We ran r²SCAN+DMFT at 600 K, paramagnetic on Ni3NaO5 (space group Pnma) and found that its largest DMFT instantaneous local moment m_inst along the spin quantisation axis is 1.84 Bohr magnetons and its maximum persistent local magnetic moment along one axis in the paramagnetic state (DMFT) is 1.76 Bohr magnetons.
When 1T-NiLi2O2 is calculated with r²SCAN+DMFT at 600 K, paramagnetic, the largest DMFT instantaneous local moment m_inst along the spin quantisation axis is 1.92 Bohr magnetons, the maximum persistent local magnetic moment along one axis in the paramagnetic state (DMFT) is 1.89 Bohr magnetons and the paramagnetic bandgap Eg calculated with DMFT is 6.18 eV.
We ran PBEsol+DMFT at 600 K, paramagnetic on Sr2Mn2O5 (space group Pbam) and found that its largest DMFT instantaneous local moment m_inst along the spin quantisation axis is 3.95 Bohr magnetons, its maximum persistent local magnetic moment along one axis in the paramagnetic state (DMFT) is 3.85 Bohr magnetons and its paramagnetic bandgap Eg calculated with DMFT is 1.37 eV.
We ran PBEsol+DMFT at 600 K, paramagnetic on Mn4LiN4 (space group I4/m) and found that its largest DMFT instantaneous local moment m_inst along the spin quantisation axis is 3.23 Bohr magnetons, its maximum persistent local magnetic moment along one axis in the paramagnetic state (DMFT) is 2.80 Bohr magnetons and its DMFT-calculated electronic gap of the paramagnet is 0.0 eV.
We ran PBEsol+DMFT at 600 K, paramagnetic on HfNi2O4 (space group Fd-3m) and found that its largest DMFT instantaneous local moment m_inst along the spin quantisation axis is 1.91 Bohr magnetons, its maximum persistent local magnetic moment along one axis in the paramagnetic state (DMFT) is 1.87 Bohr magnetons and its paramagnetic bandgap Eg calculated with DMFT is 4.56 eV.
We ran PBEsol+DMFT at 600 K, paramagnetic on BaZnCoF7 (space group P21/c) and found that its largest DMFT instantaneous local moment m_inst along the spin quantisation axis is 3.82 Bohr magnetons, its maximum persistent local magnetic moment along one axis in the paramagnetic state (DMFT) is 3.80 Bohr magnetons and its paramagnetic bandgap Eg calculated with DMFT is 3.89 eV.
When AgNa2F4 (space group P21/c) is calculated with r²SCAN+DMFT at 600 K, paramagnetic, the largest DMFT instantaneous local moment m_inst along the spin quantisation axis is 0.95 Bohr magnetons, the maximum persistent local magnetic moment along one axis in the paramagnetic state (DMFT) is 0.88 Bohr magnetons and the paramagnetic bandgap Eg calculated with DMFT is 4.7 eV.
We ran PBEsol+DMFT at 600 K, paramagnetic on FeAl2O4 (space group Imma) and found that its largest DMFT instantaneous local moment m_inst along the spin quantisation axis is 3.86 Bohr magnetons, its maximum persistent local magnetic moment along one axis in the paramagnetic state (DMFT) is 3.84 Bohr magnetons and its paramagnetic bandgap Eg calculated with DMFT is 3.01 eV.
When Mn3Mg2O7 (space group P-1) is calculated with PBEsol+DMFT at 600 K, paramagnetic, the largest DMFT instantaneous local moment m_inst along the spin quantisation axis is 3.97 Bohr magnetons, the maximum persistent local magnetic moment along one axis in the paramagnetic state (DMFT) is 3.89 Bohr magnetons and the DMFT-calculated electronic gap of the paramagnet is 1.3 eV.
We ran PBEsol+DMFT at 600 K, paramagnetic on CaV4O9 (space group P4/n) and found that its largest DMFT instantaneous local moment m_inst along the spin quantisation axis is 1.60 Bohr magnetons, its maximum persistent local magnetic moment along one axis in the paramagnetic state (DMFT) is 1.02 Bohr magnetons and its paramagnetic bandgap Eg calculated with DMFT is 1.19 eV.
We ran PBEsol+DMFT at 600 K, paramagnetic on FeNaF3 (space group Cmcm) and found that its largest DMFT instantaneous local moment m_inst along the spin quantisation axis is 3.93 Bohr magnetons and its maximum persistent local magnetic moment along one axis in the paramagnetic state (DMFT) is 3.92 Bohr magnetons.
When V3O5 (space group P2/c) is calculated with r²SCAN+DMFT at 600 K, paramagnetic, the largest DMFT instantaneous local moment m_inst along the spin quantisation axis is 2.16 Bohr magnetons and the maximum persistent local magnetic moment along one axis in the paramagnetic state (DMFT) is 1.93 Bohr magnetons.
Experimentally, Ni3P2O8 (P21/c) has a band gap of 4.74 eV (powder, diffuse reflectance). We ran r²SCAN+DMFT at 600 K, paramagnetic on sarcopside-type Ni3P2O8 and found that its largest DMFT instantaneous local moment m_inst along the spin quantisation axis is 1.92 Bohr magnetons, its maximum persistent local magnetic moment along one axis in the paramagnetic state (DMFT) is 1.90 Bohr magnetons and its paramagnetic bandgap Eg calculated with DMFT is 6.5 eV.
We ran r²SCAN+DMFT at 600 K, paramagnetic on GaNiDy3Se7 (space group P63) (remark: 4f moments left out; 4f levels left out) and found that its largest DMFT instantaneous local moment m_inst along the spin quantisation axis is 1.86 Bohr magnetons, its maximum persistent local magnetic moment along one axis in the paramagnetic state (DMFT) is 1.80 Bohr magnetons and its paramagnetic bandgap Eg calculated with DMFT is 2.41 eV.
When Ti4Na2O9 (space group C2/m) is calculated with PBEsol+DMFT at 600 K, paramagnetic, the largest DMFT instantaneous local moment m_inst along the spin quantisation axis is 1.20 Bohr magnetons and the maximum persistent local magnetic moment along one axis in the paramagnetic state (DMFT) is 0.00 Bohr magnetons.
When wurtzite CoO (space group P63mc) is calculated with PBEsol+DMFT at 600 K, paramagnetic, the largest DMFT instantaneous local moment m_inst along the spin quantisation axis is 2.88 Bohr magnetons, the maximum persistent local magnetic moment along one axis in the paramagnetic state (DMFT) is 2.86 Bohr magnetons and the paramagnetic bandgap Eg calculated with DMFT is 2.62 eV.